Computed values

* Sc6Ti20IrN27 [Fm-3m, cubic]: DFT-r2SCAN volume 10 Å³ per atom
* Ba2AsF [Pca2_1, orthorhombic]: HSE06+D3 volume 29 Å³ per atom
* GeSi4As [R-3m]: r2SCAN+D4 volume 20 Å³ per atom
* NaNbN2 [C2/c, monoclinic]: DFT-r2SCAN volume 12 Å³ per atom
* Mg14W14N28H [P-6, hexagonal]: DFT-r2SCAN volume 10 Å³ per atom
* GdBi3O6 [P-4]: DFT-r2SCAN volume 18 Å³ per atom
* Ti5N4 [P-3m1]: DFT-r2SCAN volume 10 Å³ per atom
* Mg2GeO4 [Fd-3m, cubic]: DFT-HSE06 volume 10 Å³ per atom; vs experiment: volume = 10.01 Å³/atom (diffraction)